Relaxed structures from a DFT study of Rh on B's site in BN (P63/mmc)

They can include metastable forms and reference structures, such as a clean host or a free molecule. Learned potentials proposed many of the starting structures, and made any amorphous part.

A periodic cell (B47N48Rh, charge -2), relaxed in r2SCAN+rVV10 with forces of up to 0.41 eV/Å left:
96
Lattice="3.7508 -6.4965 6.5286 -7.5016 0 6.5286 -5.001 -8.662 0" pbc="T T T"
B -3.736 -9.393 1.624
N -6.325 -7.997 1.62
N -3.658 -7.996 1.606
N -3.749 -3.624 1.593
N -1.246 -3.631 1.646
B -2.507 -2.914 1.611
B 0.004 -2.903 1.614
N -2.505 -1.475 1.634
N 0.009 -1.469 1.57
B -1.249 -0.732 1.61
B -1.254 -5.076 1.714
B -2.477 -7.251 1.758
N -2.49 -5.793 1.851
B -3.784 -5.062 1.9
N -4.991 -5.574 2.566
B -4.976 -5.779 4.201
N -4.976 -7.237 4.634
N -3.709 -5.05 4.692
N -6.234 -5.048 4.702
B -6.207 -7.935 4.765
B -3.744 -7.933 4.754
N -7.472 -7.216 4.819
N -2.475 -7.218 4.806
B -7.459 -5.763 4.81
B -2.486 -5.768 4.804
B -6.223 -3.629 4.807
B -3.719 -3.632 4.808
N -4.97 -2.892 4.808
B -3.719 -12.257 4.95
N -4.976 -11.548 4.92
B -7.47 -10.107 4.905
B -4.975 -10.103 4.886
B -2.483 -10.102 4.924
N -8.723 -9.384 4.903
N -6.225 -9.386 4.886
N -3.73 -9.381 4.867
N -1.224 -9.377 4.928
B -8.714 -7.935 4.894
B -1.232 -7.937 4.886
N 0.028 -7.214 4.919
B 0.027 -5.77 4.939
N -1.22 -5.051 4.924
B -1.224 -3.609 4.92
N -2.472 -2.888 4.915
B -4.967 -1.455 4.879
N -2.488 -11.532 4.97
N 1.279 -5.049 4.965
B -1.22 -12.242 5.243
Rh -1.24 -13.278 7.281
N -2.492 -10.119 8.119
B -3.733 -9.41 8.112
B -1.244 -9.401 8.109
N -3.744 -7.96 8.088
N -1.25 -7.955 8.099
B -4.989 -7.238 8.121
B -2.496 -7.239 8.105
N -4.997 -5.795 8.145
B -3.748 -5.075 8.148
N -6.241 -12.296 8.214
B -7.487 -11.575 8.198
N -9.981 -10.139 8.222
N -7.484 -10.133 8.202
N -4.987 -10.13 8.184
B -8.735 -9.409 8.229
B -6.233 -9.411 8.18
N -6.231 -7.966 8.162
B -7.479 -7.243 8.209
B 0.002 -7.241 8.166
N -7.494 -5.798 8.19
N -2.504 -5.796 8.151
N -0.021 -5.8 8.247
B -6.249 -5.072 8.155
B -1.254 -5.078 8.21
N -6.242 -3.631 8.161
N -3.739 -3.635 8.18
B -4.988 -2.911 8.191
B -3.755 -13.749 8.288
B -4.978 -11.578 8.258
N -8.712 -7.967 8.266
N -3.742 -12.291 8.386
B -2.451 -11.556 8.44
N -4.969 -11.542 11.439
B -4.969 -10.102 11.437
N -6.219 -9.374 11.436
N -3.72 -9.38 11.43
B -6.224 -7.936 11.45
N -2.466 -7.221 11.443
B -7.459 -14.442 11.509
N -6.217 -13.709 11.475
B -6.222 -12.255 11.475
N -7.455 -11.53 11.502
B -7.47 -10.102 11.469
B -3.718 -7.943 11.453
N -4.97 -7.217 11.462
B -4.977 -5.777 11.522
N -8.718 -13.723 11.583
